LiMgAs (F-43m) / LDA / volume per atom: 19 Å^3/atom
tetragonal Mn4Al3Si (P4/mmm, #123), +0.75% biaxial strain parallel to (001) / MACE-MPA-0 (machine-learned potential) (remark: doubtful: it relaxed to a cell whose proportions differ from the given one's by over 8%) / E(ε) − E(0): 0.330 meV/atom / average in-plane stress (tensile positive): 0.525 GPa
infinite-layer SrCuO2 / PBEsol (remark: without LO-TO splitting) / ω_max(Γ): 519 cm⁻¹; vs measured: SrCuO2 (Cmcm): highest zone-centre phonon 580 cm⁻¹ (single crystal, polarized far-infrared reflectivity fit)
trigonal GaSc2Al3N6 (P3m1, #156) / r2SCAN / calculated band gap: 1.0 eV
Y2C electride (R-3m), +0.8% biaxial strain in the (0001) plane / r2SCAN / lattice parameter a: 3.647 Å / cell length c: 18.33 Å / mass density: 4.478 g cm⁻³ / average nearest-neighbor distance: 2.497 Å / minimum first-shell distance around C: 2.497 Å / maximum distance from C to its first-shell neighbors: 2.497 Å; vs measured: unstrained Y2C (R-3m): a = 3.625, c = 17.964 Å (diffraction)
rhombohedral PtNi (R-3m, #166), +1% biaxial strain parallel to (11-20) / GAM (remark: without LO-TO splitting) / ω_max(Γ): 233 cm⁻¹
rhombohedral MgGa2HfO6 (R3, #146) / r²SCAN+D3(BJ) / CBM effective mass: 0.38 m_e
Rb2AcBiS4 (P2/m) / r2SCAN (remark: without LO-TO splitting) / ω_max(Γ): 256 cm⁻¹